Calculated properties

Task: estimate the PBE+U result for σ-Ni₂P₂O₇ ((001) biaxial strain, ε = +1%) (remark: not the ground state).
Answer: calculated band gap 3.43 eV

Task: estimate the rev-vdW-DF2 result for tungstenite (WS₂) [P6₃/mmc].
Answer: total energy with respect to the R3̄m structure -284.7 meV/atom

Task: estimate the DFT-r2SCAN result for W₂Co₂CuAl₃ [Pmmm].
Answer: average volume per atom 13.2 Å3/atom

Q: What does DFT-PBE give for fcc Cu (remark: doubtful)?
A: The theoretical density is 8.811 g/cm3.
Measurements on Cu (Fm-3m) find a density of 8.94 g/cm³ (ccp, 293 K).

Task: estimate the DFT-PBE result for Ga₃AlSb₃As [Amm2].
Answer: cell parameter a 4.312 angstrom, unit-cell parameter b 8.640 angstrom, unit-cell edge length c 12.19 angstrom, theoretical density 4.946 g/cm3, mean nearest-neighbour distance 2.596 angstrom and distance from antimony to the closest atom in its first coordination shell 2.640 angstrom

Q: What does rev-vdW-DF2 give for molybdomenite (PbSeO₃) (uniaxial strain ∥ [100]: +0.5%)?
A: The calculated band gap is 2.88 eV.
Measurements on unstrained PbSeO3 (P21/m) find a band gap of 3.17 eV.

Task: estimate the PET-OMat-S (machine-learned potential) result for Ta3CN2 [Amm2] (-2.4% biaxial strain in the (001) plane).
Answer: average volume per atom 11.4 Å3/atom

Q: What does DFT-r2SCAN give for a sheet of In2TeSe?
A: The calculated band gap is 1.59 eV.

Task: estimate the DFT (LDA) result for In₂GaAs₃ [I4̄m2] (lattice fixed to that of In₂GaSb₃).
Answer: lowest Γ-point phonon frequency excluding acoustic modes (imaginary reported as negative) 54.97 1/cm

Task: estimate the DFT-HSE06 result for Hf₂TiS₃Se₃ [Cm] ((001) biaxial strain, ε = +1.5%).
Answer: calculated direct gap Eg,dir 1.028 eV

Q: What does DFT-PBEsol give for Ti₂V₂Mn₂FeCo [P4mm] (uniaxial strain ∥ [001]: +1%)?
A: The density of states N(E) averaged over approximately EF ± 0.2 eV is 0.633 states/eV per atom, the spin polarization ratio near the Fermi energy is 29.10 %, the maximum site-projected spin moment is 0.566 μ_B, the total energy per atom referenced to zero strain is 1.111 meV/atom and the uniaxial stress (+ tensile, − compressive) is 3.162 GPa.

Task: estimate the DFT (LDA) result for CuAlSe₂ [Amm2].
Answer: average volume per atom 19.4 Å3/atom
As measured, CuAlSe2 (I-42d) has a volume of 21.54 Å³/atom (diffraction).

Q: What does DFT-HSE06 give for an ultrathin sheet of TiSn₂S₆ (+2.25% in-plane biaxial strain)?
A: The ionization energy is 7.19 eV.

Q: What does GFN1-xTB (tight binding) give for zincblende Sn₀.₅Ge₀.₅ (+3% biaxial (001) strain at constant perpendicular cell length)?
A: The lowest Γ-point phonon frequency excluding acoustic modes (imaginary reported as negative) is 207.9 1/cm.

Q: What does B3LYP give for CsCl-type CsAu (uniaxially strained by +2% along [110], zero transverse strain)?
A: The calculated band gap is 1.98 eV.
Measurements on unstrained CsAu (Pm-3m) find an optical gap of 2.6 eV (optical absorption).

Task: estimate the DFT-PBEsol result for ordered Mg₀.₅Zn₀.₅O [Cm] (at a pressure of 12 GPa).
Answer: calculated band gap 2.09 eV
When Mg0.5Zn0.5O (alloy) is measured, the band gap is 4.5 eV (film, metastable solid solution).

Q: What does DFT-PBEsol give for RuS2 [Pa-3] (on the lattice of FeS2)?
A: The lowest Γ-point phonon frequency excluding acoustic modes (imaginary reported as negative) is 207.5 1/cm.

Q: What does DFT (LDA) give for MoSi3C4 [P3m1] (+4.5% shear strain between [11-20] and [1-100])?
A: The density of states N(E) averaged over approximately EF ± 0.2 eV is 0.279 states/eV per atom.

Task: estimate the CHGNet 0.3.0 (machine-learned potential) result for Cd₃F₂Br₂Cl₂ [Fmmm] (uniaxial strain ∥ [001]: +0.5%).
Answer: average volume per atom 30.2 Å3/atom

Q: What does MACE-MPA-0 (machine-learned potential) give for ordered Al₀.₅Ga₀.₅N [P3m1]?
A: The average volume per atom is 11.2 Å3/atom.

Q: What does DFT-PBEsol give for InSbPAs [Pmm2] (+1.5% biaxial (010) strain at constant perpendicular cell length)?
A: The mean nearest-neighbour distance is 2.689 angstrom, the distance from phosphorus to the closest atom in its first coordination shell is 2.680 angstrom and the d_max from P to its first coordination shell is 3.112 angstrom.

Q: What does rSCAN give for SnGe₂SiO₈ [Pm] (uniaxial strain ∥ [010]: -4.5%)?
A: The hole effective mass mh* harmonically averaged over directions is 1.405 m_e.

Task: estimate the MACE-MPA-0 (machine-learned potential) result for ordered CdS₀.₅Se₀.₅ [P4̄m2] (+1.2% shear, axes [100] and [001]) (remark: without LO-TO splitting).
Answer: highest phonon wavenumber at q = 0 (without LO–TO splitting) 227 1/cm

Q: What does DFT-PBE give for Pb₂NbSnSe₆ [P4/mmm]?
A: The average volume per atom is 28.8 Å3/atom.